LDA run on niobium tetrafluoride (I4/mmm) finished: mean density of states in a window of roughly ±0.2 eV centred on EF = 0.661 states/eV per atom
PBEsol run on In2Sr6O (Fm-3m), +1% uniaxial deformation along [111] finished: mean density of states in a window of roughly ±0.2 eV centred on EF = 1.209 states/eV per atom, strain energy Es = 0.521 meV per atom, uniaxial normal stress (compression negative) = 0.524 GPa
MN12-SX run on YRu (Pm-3m), -0.75% uniaxial strain along [111] finished: mean density of states in a window of roughly ±0.2 eV centred on EF = 0.457 states/eV per atom, avg. Fermi velocity vF = 9.936 10⁵ m/s
LAK run on BaSrAs (I4/mmm) finished: mean density of states in a window of roughly ±0.2 eV centred on EF = 0.333 states/eV per atom
PBEsol run on CoSmGe (P4/nmm), fixed SmCoSi cell finished: mean density of states in a window of roughly ±0.2 eV centred on EF = 3.149 states/eV per atom, spin polarization around the Fermi energy = 78.13 %, largest on-site spin moment = 5.500 Bohr magnetons
HSE06 run on SnAg2Ni5 (I4/mmm), fixed Ni5Cu2Sn cell finished: mean density of states in a window of roughly ±0.2 eV centred on EF = 0.281 states/eV per atom
WC run on Fe2CoMn (P4/mmm), +1.5% uniaxial deformation along [001] finished: mean density of states in a window of roughly ±0.2 eV centred on EF = 1.028 states/eV per atom, avg. Fermi velocity vF = 2.158 10⁵ m/s, spin polarization around the Fermi energy = 11.91 %, largest on-site spin moment = 2.334 Bohr magnetons
HSE06 run on Cu5S (C2/m) (remark: doubtful: it relaxed to a cell whose proportions differ from the given one's by over 8%) finished: mean density of states in a window of roughly ±0.2 eV centred on EF = 0.202 states/eV per atom
r2SCAN run on NiZr2SbP (P6_3/mmc), fixed Zr2NiAsP cell (remark: doubtful) finished: mean density of states in a window of roughly ±0.2 eV centred on EF = 0.345 states/eV per atom
r2SCAN run on LaPdInGa2 (Imm2), +4.5% biaxial strain in the (100) plane finished: mean density of states in a window of roughly ±0.2 eV centred on EF = 0.538 states/eV per atom, strain energy Es = 34.95 meV per atom, average in-plane stress (σxx + σyy)/2 (tensile > 0) = 5.237 GPa
r2SCAN run on GaY3Se2 (Immm), external pressure of 3 GPa finished: mean density of states in a window of roughly ±0.2 eV centred on EF = 0.196 states/eV per atom
r2SCAN run on AgNiTi4 (P4/mmm), (110) biaxial strain, ε∥ = +2%, ε⊥ = 0 finished: mean density of states in a window of roughly ±0.2 eV centred on EF = 0.709 states/eV per atom, strain energy Es = 10.82 meV per atom, average in-plane stress (σxx + σyy)/2 (tensile > 0) = 5.184 GPa
TPSS run on GaV3C (Pm-3m), fixed Ti3GaC cell finished: mean density of states in a window of roughly ±0.2 eV centred on EF = 1.029 states/eV per atom, spin polarization around the Fermi energy = 18.22 %, largest on-site spin moment = 0.777 Bohr magnetons
r2SCAN run on PdPt4MgSb (P4/mmm), (001)-plane biaxial strain: -0.75% finished: mean density of states in a window of roughly ±0.2 eV centred on EF = 0.341 states/eV per atom, strain energy Es = 1.428 meV per atom, average in-plane stress (σxx + σyy)/2 (tensile > 0) = -1.615 GPa
LDA (VWN) run on IrTi5 (Cmmm) finished: mean density of states in a window of roughly ±0.2 eV centred on EF = 1.707 states/eV per atom
TM run on CdZr3C (Cmcm) finished: mean density of states in a window of roughly ±0.2 eV centred on EF = 0.727 states/eV per atom
HISS run on Sn3Ni3Pd (Cm) finished: mean density of states in a window of roughly ±0.2 eV centred on EF = 0.352 states/eV per atom
LDA run on triiron nitride (P-6m2) finished: mean density of states in a window of roughly ±0.2 eV centred on EF = 1.342 states/eV per atom, avg. Fermi velocity vF = 2.036 10⁵ m/s, spin polarization around the Fermi energy = 35.14 %, largest on-site spin moment = 1.774 Bohr magnetons [measured: Fe3N (P6322): ordered moment = 2.2 μB (powder, for Fe, 4.2 K, time-of-flight neutron diffraction)]
SOGGA run on CuLi2Sr (Cmcm) (remark: doubtful) finished: mean density of states in a window of roughly ±0.2 eV centred on EF = 0.464 states/eV per atom
MS0 run on CuCaO2 (Pmmn) (remark: doubtful: the run may have ended in a false, metastable or unconverged electronic or spin state) finished: mean density of states in a window of roughly ±0.2 eV centred on EF = 0.938 states/eV per atom, largest on-site spin moment = 0.000 Bohr magnetons [measured: CuCaO2 (P4/mmm): ordered moment = 0.51 μB (for Cu)]
GAM run on Cu3Rh5 (Cmmm), fixed Pt5Cu3 cell finished: mean density of states in a window of roughly ±0.2 eV centred on EF = 1.696 states/eV per atom
r2SCAN run on PdIr3Mn (Imm2) (remark: not the ground state) finished: mean density of states in a window of roughly ±0.2 eV centred on EF = 0.887 states/eV per atom, spin polarization around the Fermi energy = 14.81 %, largest on-site spin moment = 3.296 Bohr magnetons
HISS run on ordered Hf0.5Zr0.5B2 (P6/mmm), (10-10) biaxial strain, ε∥ = -3%, ε⊥ = 0 finished: mean density of states in a window of roughly ±0.2 eV centred on EF = 0.082 states/eV per atom, strain energy Es = 42.24 meV per atom, average in-plane stress (σxx + σyy)/2 (tensile > 0) = -24.23 GPa
vdW-DF-cx run on Sn2PSe2 (R-3m), -1.6% uniaxial deformation along [11-20] finished: mean density of states in a window of roughly ±0.2 eV centred on EF = 0.232 states/eV per atom